Calculated properties

PBEsol run on rhombohedral ordered Cs0.5K0.5Cl in No. 166, -0.5% biaxial strain in the (0001) plane finished: unit-cell edge length a = 4.603 Å, c = 23.09 Å, crystal density = 2.856 g cm⁻³, mean nearest-neighbour distance = 3.227 Å, minimum first-shell distance around K = 3.168 Å, longest K–neighbour distance in the first coordination sphere = 3.168 Å
PET-OMAD-S (machine-learned potential) run on tetragonal ordered Ge0.75Sn0.25 in No. 115 finished: elastic constant C44 = 36.23 GPa, Poisson's ratio (Voigt–Reuss–Hill average) = 0.279, Vickers hardness (empirical model) = 4.315 GPa, longitudinal acoustic velocity (polycrystalline average) = 4.132 km/s, S-wave velocity of the polycrystalline material = 2.289 km/s, θD^el = 257.5 K
PBEsol run on orthorhombic Ca2AgSn in No. 38, +2.4% biaxial strain in the (100) plane, other dimensions held finished: strain energy = 7.230 meV/atom, average in-plane stress (tensile positive) = 1.875 GPa
r2SCAN run on NbOS, 2D sheet, +2.4% biaxial strain in its plane finished: D(E) averaged from about 0.2 eV below to about 0.2 eV above EF = 1.148 states/eV per atom, strain energy = 20.31 meV/atom, mean in-plane stress (σxx + σyy)/2 (negative in compression) = 4.672 N/m
LAK run on rhombohedral ordered YSc0.5In0.5N2 in No. 160 finished: electron effective mass m* = 0.42 m₀
r2SCAN run on AlBAs2, 2D sheet finished: computed Eg = 1.82 eV
PBE run on Ta5Nb5Si6 in I-4, +2.4% biaxial strain in the (001) plane, other dimensions held finished: mean nearest-neighbour distance = 2.615 Å, minimum first-shell distance around Nb = 2.625 Å, longest Nb–neighbour distance in the first coordination sphere = 3.308 Å
PBE run on C11b molybdenum digermanide (remark: doubtful: it includes the strain energy of another functional's geometry) finished: energy difference ΔE with respect to the Pnma phase = 20.77 meV/atom
PBE run on rhombohedral InGaO3 in No. 148, +1.2% biaxial strain in the (0001) plane finished: reciprocal of the direction-averaged inverse hole effective mass = 2.392 m₀
PBE+U run on orthorhombic Rb4MnFe3F12 in No. 65 finished: formation energy from the elements = -2.85 eV/atom
PBE run on tetragonal Cu2SrO2 in No. 141 finished: computed Eg^dir = 1.758 eV [observed: band gap 3.2 eV (p-type)]
MACE-MPA-0+D3(BJ) (machine-learned potential) run on 3R-moly disulfide, +2.25% biaxial strain in the (0001) plane finished: volume = 18.2 Å3/atom [observed: unstrained MoS2 (R3m): volume 17.68 Å³/atom (diffraction)]
PBEsol run on orthorhombic GeZr3O8 in No. 47 finished: formation energy from the elements = -2.83 eV/atom
PBEsol run on trigonal TaNb2N3 in No. 156 finished: formation energy from the elements = -0.92 eV/atom
r2SCAN run on rhombohedral ordered Mg0.5Zn0.5Si0.5Ge0.5O3 in No. 146, +1.5% biaxial strain in the (0001) plane finished: computed Eg^dir = 3.901 eV
PBE run on rhombohedral lithium indium ditelluride (LiInTe2) in No. 160 finished: volume = 33.8 Å3/atom